We ran PET-MAD-S 1.6 (machine-learned potential) on LiPSe2 in Cm and found that its atomic volume is 20.6 Å3/atom.

As measured, PbSe (Fm-3m) has a volume of 28.71 Å³/atom (diffraction). When orthorhombic PbSe in Cmcm is calculated with LDA, the atomic volume is 26.6 Å3/atom.

When trigonal AlCNbTi in P-3m1 (+3.6% uniaxial strain along [0001]) is calculated with r²SCAN, the atomic volume is 14.5 Å3/atom.

We ran AM05 on W5Mo3 in P2 (at 12 GPa) and found that its atomic volume is 15.0 Å3/atom.

When B2LaRh3 (P6/mmm) is measured, the volume is 13.63 Å³/atom (diffraction). We ran MACE-MPA-0 (machine-learned potential) on hexagonal B2LaRh3 in P6/mmm and found that its atomic volume is 13.9 Å3/atom.

When monoclinic MgO2Zn in C2/m is calculated with GGA-PBE, the atomic volume is 9.9 Å3/atom.

Experimentally, La (Fm-3m) has a volume of 37.03 Å³/atom (diffraction). When hcp La in P63/mmc is calculated with GGA-PBE, the atomic volume is 37.9 Å3/atom.

When unstrained AlBO3 (R-3c) is measured, the volume is 7.91 Å³/atom (diffraction). We ran r²SCAN on calcite-type AlBO3 (+3% biaxial strain in the (0001) plane) and found that its atomic volume is 8.3 Å3/atom.

When SrCd4S5 in R-3m (at 1.5 GPa) is calculated with GGA-PBEsol, the atomic volume is 20.6 Å3/atom.

When monoclinic Ge4SiSn3 in Cm (+1% biaxial strain in the (001) plane) is calculated with r²SCAN, the atomic volume is 27.2 Å3/atom.

When orthorhombic Hf2Ti7 in Amm2 (+1% uniaxial strain along [100]) is calculated with GGA-PBE, the atomic volume is 18.6 Å3/atom.

Measurements on NTa (P63/mmc) find a volume of 9.89 Å³/atom (diffraction). We ran LAK on hexagonal NTa in P6_3/mmc and found that its atomic volume is 10.9 Å3/atom.